When SiO2 (#141) is calculated with PET-OMat-S (machine-learned potential), the atomic volume is 8.8 Å³ per atom. Experiment gives SiO2 (P3221) a volume of 12.56 Å³/atom (diffraction).

When Ni10SnSi (C2/m) is calculated with PBEsol, the atomic volume is 11.1 Å³ per atom.

We ran SevenNet-l3i5 (machine-learned potential) on NaAuF4 (#140) and found that its atomic volume is 14.8 Å³ per atom. Measurements on NaAuF4 (I4/mcm) find a volume of 13.90 Å³/atom (diffraction).

We ran r2SCAN on TaNb2 (#227) and found that its atomic volume is 18.5 Å³ per atom.

When BeZnSe2 (#122) is calculated with r2SCAN, the atomic volume is 19.8 Å³ per atom.

When In3PAsN (#44) is calculated with r2SCAN, the atomic volume is 22.7 Å³ per atom.

When Cs2GaCl5 (I4mm) is calculated with r2SCAN, the atomic volume is 34.7 Å³ per atom.

We ran r2SCAN on Fe2InGe (#225) (remark: not the ground state; doubtful) and found that its atomic volume is 14.6 Å³ per atom.

We ran HISS on SrMgS2O8 (#148) (-1.5% (0001) biaxial strain) and found that its atomic volume is 11.6 Å³ per atom.

We ran MACE-MPA-0 (machine-learned potential) on IrPdAl4 (#12) and found that its atomic volume is 14.5 Å³ per atom.

When TaNb5Ru2 (#139) is calculated with LDA, the atomic volume is 16.2 Å³ per atom.

When ZnSe (-0.5% [110] uniaxial strain) is calculated with r2SCAN, the atomic volume is 22.7 Å³ per atom. In experiments on unstrained ZnSe (F-43m), the volume is 22.55 Å³/atom (diffraction).

We ran r2SCAN on Cs2RbKH4 (P4/mmm) and found that its atomic volume is 29.2 Å³ per atom.

When HfRh2Cu (#225) is calculated with LDA, the atomic volume is 14.2 Å³ per atom.

When HfSi2GeO8 (#35) is calculated with PBEsol, the atomic volume is 9.4 Å³ per atom.

When Cs2NaTaTe2Se2 (#5) is calculated with TM, the atomic volume is 37.2 Å³ per atom.

When GaBNAs (#187) (-0.5% (0001) biaxial strain) is calculated with PET-OMAD-S+D3(BJ) (machine-learned potential), the atomic volume is 15.0 Å³ per atom.

We ran PBEsol on SrMg2In2 (#139) and found that its atomic volume is 27.7 Å³ per atom.

When LaCo5Al2 (I4/mmm) is calculated with PBEsol, the atomic volume is 12.8 Å³ per atom.

We ran PET-MAD-S 1.6 (machine-learned potential) on ScAlN2 (#115) (P = 6 GPa) and found that its atomic volume is 12.0 Å³ per atom.

When kesterite Ag2ZnSnTe4 (+2.25% (001) biaxial strain) is calculated with PET-OMat-S (machine-learned potential), the atomic volume is 33.6 Å³ per atom.

We ran PET-OMAD-S+D3(BJ) (machine-learned potential) on In5Al2P4As3 (R3m) and found that its atomic volume is 24.3 Å³ per atom.

We ran r2SCAN on HfIr4Al3 (#123) and found that its atomic volume is 14.5 Å³ per atom.

When NbAuZn (#63) is calculated with PBEsol, the atomic volume is 16.6 Å³ per atom.